Computed values

Compound & Space group & measured & Theory & Volume [Å³ per atom] \\
\hline
Al$_{17}$La$_2$ & R-3m & - & r2SCAN+rVV10 & 18 \\
ReCoSr$_2$O$_6$ & I4/m & volume 12.30 Å³/atom (diffraction) & r2SCAN & 12 \\
CrSbSe4 & C2/m & - & r2SCAN+rVV10 & 24 \\
AuBe5-type ZrNi5 & F-43m & - & r2SCAN & 12 \\
Ga$_3$Ca$_2$ & Immm & - & r2SCAN & 23 \\
Sn$_4$P$_3$ & R-3m & - & r2SCAN+rVV10 & 23 \\
NaInO2 & R-3m & - & r2SCAN+rVV10 & 12 \\
HgMg$_2$S$_3$ & Fdd2 & - & r2SCAN & 24 \\
Ag$_2$BaSiS$_4$ & I222 & - & r2SCAN+rVV10 & 23 \\
Ga$_2$CaGe$_2$O$_8$ & C2/c & - & r2SCAN & 14 \\
AuAl35N36 & P3m1 & - & r2SCAN & 11 \\
MnCaB$_2$O$_5$ & P2$_1$/c & volume 10.90 Å³/atom (diffraction) & r2SCAN+U & 11 \\
GaAg$_6$Mg$_2$ & P4$_2$/mnm & - & r2SCAN+rVV10 & 17 \\
YAsO3 & Pnma & - & HSE06 & 14 \\
NaCl-type HgPo & - & volume 30.52 Å³/atom (diffraction) & r2SCAN+rVV10 & 30 \\
BiYCaSrO$_6$ & P-1 & - & r2SCAN & 14 \\
Y2Si3O3N4 & P-421m & - & r2SCAN+rVV10 & 12 \\
Sc2Zn3Al3 & Pmmm & - & r2SCAN+rVV10 & 17 \\
Mg$_2$SiO$_4$ & Fd-3m & volume 9.36 Å³/atom (diffraction) & r2SCAN & 9 \\
Ni$_5$ZrB$_2$ & Immm & - & r2SCAN & 10 \\
Bi$_5$SnPt$_3$ & P31m & - & PBEsol & 25 \\
In$_3$La$_2$Ca & P-3m1 & - & r2SCAN+rVV10 & 30 \\
δ-Ni2Al3 & P-3m1 & - & r2SCAN & 14 \\
NdMn3V4O12 & Im-3 & - & r2SCAN & 10 \\